Simulation summary

- Cu-Ga-Al compound CuGaAl in F-43m: PBEsol unit-cell parameter a 5.729 Å, density ρ 5.660 g/cm³, average nearest-neighbor distance 2.481 Å
- GaSb in R-3m, at 2 GPa: r2SCAN unit-cell parameter a 3.295 Å, c-axis lattice parameter 14.62 Å, density ρ 6.941 g/cm³, average nearest-neighbor distance 3.091 Å, shortest Ga nearest-neighbor distance 3.091 Å [experiment: GaSb (F-43m) at ambient pressure: density 5.62 g/cm³ (298 K)]
- PZT 50/50 (Pb2ZrTiO6) in Amm2, uniaxial strain ε = -2% along [010]: PBE unit-cell parameter a 3.996 Å, unit cell dimension b 7.868 Å, c-axis lattice parameter 9.302 Å, density ρ 7.375 g/cm³, average nearest-neighbor distance 2.032 Å, distance from lead to the closest atom in its first coordination shell 2.455 Å
- PdNiAuZn in F-43m: PBEsol unit-cell parameter a 6.031 Å, density ρ 12.94 g/cm³, average nearest-neighbor distance 2.611 Å
- CsCl-type MnZn: PBE unit-cell parameter a 3.025 Å, density ρ 7.215 g/cm³, average nearest-neighbor distance 2.620 Å, distance from zinc to the closest atom in its first coordination shell 2.620 Å, maximum first-shell bond length around zinc 2.620 Å [experiment: a = 3.07 Å (diffraction)]
- SrSm3Ni2O8 in Amm2: PBE+U unit-cell parameter a 5.371 Å, unit cell dimension b 5.338 Å, c-axis lattice parameter 12.40 Å
- ScPb2SbO6 in Imm2, -0.8% equibiaxial strain in (100): PBE unit-cell parameter a 5.806 Å, unit cell dimension b 8.121 Å, c-axis lattice parameter 5.842 Å, density ρ 8.163 g/cm³, average nearest-neighbor distance 2.096 Å, distance from antimony to the closest atom in its first coordination shell 1.982 Å
- paraelectric hexagonal YMO in P63/mmc: PBE unit-cell parameter a 3.603 Å, c-axis lattice parameter 11.34 Å, density ρ 4.998 g/cm³, average nearest-neighbor distance 2.004 Å, distance from manganese to the closest atom in its first coordination shell 1.884 Å, maximum first-shell bond length around manganese 2.080 Å [experiment: YMnO3 (hexagonal, P63cm): density 5.14 g/cm³ (single crystal)]
- SiGeO4 in Cmmm: PBE unit-cell parameter a 6.110 Å, unit cell dimension b 6.182 Å, c-axis lattice parameter 2.791 Å, density ρ 5.188 g/cm³, average nearest-neighbor distance 1.820 Å
- NaAs in P212121, at 3 GPa: PBEsol unit-cell parameter a 5.760 Å, unit cell dimension b 5.968 Å, c-axis lattice parameter 10.14 Å, density ρ 3.734 g/cm³, average nearest-neighbor distance 2.636 Å
- LiCoF4 (lithium cobalt fluoride) in P21/c, uniaxial strain ε = -2% along [100]: PBE (remark: not the ground state) unit-cell parameter a 5.419 Å, unit cell dimension b 4.826 Å, c-axis lattice parameter 5.607 Å, density ρ 3.505 g/cm³, average nearest-neighbor distance 1.921 Å, distance from fluorine to the closest atom in its first coordination shell 1.837 Å [experiment: LiCoF4 (P21/c): a = 5.435, b = 4.653, c = 5.539 Å (170 K, neutron powder diffraction, on the paper's own axes)]
- Hf3Zr2C2N3 in R3m, +1.6% biaxial strain in the (0001) plane: PBE unit-cell parameter a 3.312 Å, c-axis lattice parameter 39.51 Å, density ρ 10.40 g/cm³, average nearest-neighbor distance 2.300 Å, distance from nitrogen to the closest atom in its first coordination shell 2.270 Å, maximum first-shell bond length around nitrogen 2.389 Å
- MgCdSn2O6 (magnesium cadmium tin oxide) in Cm, uniaxial strain ε = -2% along [100]: PBE unit-cell parameter a 11.58 Å, unit cell dimension b 3.273 Å, c-axis lattice parameter 7.461 Å, density ρ 5.756 g/cm³, average nearest-neighbor distance 2.053 Å, distance from oxygen to the closest atom in its first coordination shell 1.997 Å
- LuFe6Ge6 (lutetium iron germanide) in P6/mmm: PBE unit-cell parameter a 5.076 Å, c-axis lattice parameter 8.113 Å [experiment: a = 5.097, c = 8.083 Å (powder X-ray diffraction)]
- RuFeTe2Se2 in P2/m, +0.5% equibiaxial strain in (100): PBE (remark: doubtful) unit-cell parameter a 5.115 Å, unit cell dimension b 3.865 Å, c-axis lattice parameter 6.172 Å, density ρ 7.770 g/cm³, average nearest-neighbor distance 2.483 Å, distance from iron to the closest atom in its first coordination shell 2.434 Å
- IrCu5 in R-3m, at 3 GPa: PBEsol unit-cell parameter a 4.275 Å, c-axis lattice parameter 14.45 Å, density ρ 11.10 g/cm³, average nearest-neighbor distance 2.366 Å, distance from copper to the closest atom in its first coordination shell 2.329 Å, maximum first-shell bond length around copper 2.529 Å